Cd2PI in R3m, -1% biaxial strain in the (0001) plane by DFT (LDA) → strain energy 2.042 meV per atom, ⟨σ_∥⟩ (tension positive) -1.112 GPa
SnTi2O6 in C222 by DFT (r2SCAN) (remark: doubtful: it includes the strain energy of another functional's geometry) → E_form -2.61 eV atom⁻¹
WSiC2 in P63mc by DFT-PBE → unit-cell edge length a 3.106 Å, c 11.28 Å, ρ 8.310 g/cm^3, ⟨d_NN⟩ 1.944 Å, shortest center-to-vertex distance in the Si coordination polyhedron 1.884 Å, longest Si–neighbour distance in the first coordination sphere 1.965 Å
CdHgSeTe in Pmm2 by RPBE → computed bandgap energy 0.00 eV
Si5Sn in P3m1 by MACE-MPA-0 (machine-learned potential) → compression modulus 76 GPa
GeSi9C2 in P3m1, +1.5% biaxial strain in the (0001) plane by DFT-PBE → atomic volume 18.0 A^3/atom
CHfNZr in P4/mmm by DFT-PBEsol → elastic constant C13 104.3 GPa, elastic constant C33 584.4 GPa, elastic constant C44 172.5 GPa, VRH Poisson's ratio 0.203, aggregate compressional wave velocity V_P 7.138 km s⁻¹, polycrystalline transverse sound velocity 4.358 km s⁻¹
GaInN3Sc in P3m1 by PET-OMAD-S (machine-learned potential) (remark: without LO-TO splitting) → highest Γ-point phonon frequency 619 cm⁻¹
B4CoFe2Mn in Pm by PET-OMat-S (machine-learned potential) → compression modulus 251 GPa
AlBiZn6 in R-3m by DFT-PBE → unit-cell edge length a 4.331 Å, c 27.55 Å, ρ 6.994 g/cm^3, ⟨d_NN⟩ 2.685 Å
Fe2Ni2PdPt3 in Cmmm by EAM (force field) → compression modulus 205 GPa
AlB2-type BaGa2 in P6/mmm by DFT-PBEsol → ρ 5.471 g/cm^3, ⟨d_NN⟩ 2.877 Å, unit-cell edge length a 4.377 Å, c 5.064 Å, ⟨d_NN⟩ (Ba site, 12-fold coordination) 3.577 Å; vs expt.: a = 4.432, c = 5.082 Å (Guinier powder XRD)
Al2AsSb in P-4m2 by GW (G₀W₀@PBE) → computed minimum direct band gap 1.344 eV
MoTe2, sheet, +2.4% biaxial strain in its plane by hybrid DFT (HSE06) → computed bandgap energy 1.30 eV
AlGaSb2 in P3m1, +2% (11-20) biaxial strain by DFT (LDA) → computed bandgap energy 0.00 eV
L10 FeNi, +1.5% [001] uniaxial strain by EAM (force field) (remark: without LO-TO splitting) → highest Γ-point phonon frequency 493 cm⁻¹